Simulation summary

crystal	symmetry	case	theory	remark	result	observed
C5N4	R3c	at 1 GPa	GLLB-SC	doubtful	electron effective mass 2.33 m_e	-
NpIr2	R-3m	-	PBEsol	-	volume per atom 17.2 Å³/atom	NpIr2 (Fd-3m): volume = 17.46 Å³/atom (diffraction)
Ca3ScNSb2	Immm	-	r²SCAN	-	volume per atom 24.4 Å³/atom	-
CuAg3Au3In3	P3m1	-	PET-OMat-S (machine-learned potential)	-	incompressibility 77 GPa	-
Ca2PdAu3In2	P3m1	at 2 GPa	r2SCAN+SOC	-	computed band gap 0.00 eV	-
La4PSe3	I4/mmm	+2.25% biaxial strain in the (001) plane, other dimensions held	r²SCAN	-	density of states within about 0.2 eV of the Fermi energy 0.520 states/eV per atom; strain-induced change in total energy 16.68 meV atom⁻¹; mean in-plane stress (negative in compression) 3.886 GPa	-
orthorhombic-I zirconia	Pbca	+1.6% biaxial strain in the (001) plane	r2SCANh	-	computed band gap 4.98 eV	unstrained ZrO2 (phase not stated): band gap = 5.8 eV (indirect)
D019 V3Sn	P63/mmc	-1% biaxial strain in the (0001) plane	SG4	-	volume per atom 14.9 Å³/atom	unstrained V3Sn (P63/mmc): volume = 15.99 Å³/atom (diffraction)